double perovskite Ba2CoWO6: calculated and measured properties

Néel temperature. Measurements give 17 K (B-site ordered perovskite) and 14 K (from the magnetic susceptibility, on a single crystal). Calculations give 21 K with r2SCAN+U.

Highest zone-center phonon (calculated without LO-TO splitting). Measurements give 800 cm⁻¹ (powder, Raman). Calculations give 806 cm⁻¹ with PBEsol+U and 812 cm⁻¹ with r2SCAN+U.

Band gap. Experiment gives 2.46 eV (powder, diffuse reflectance). Calculations give 0.00 eV with HSE03, 0.10 eV with DFT-PBE, 0.00 eV with PBE+D3, 3.79 eV with PBE0, 0.00 eV with DFT-r2SCAN, 3.03 eV with HSE06, corrected for spin-orbit coupling, 0.00 eV with TPSS, 0.15 eV with revPBE+D3, 0.00 eV with DFT-PBEsol, 0.26 eV with revPBE, 2.36 eV with GW (G₀W₀@r2SCAN), 0.00 eV with PW91, 0.00 eV with DFT (LDA) and 3.02 eV with DFT-HSE06.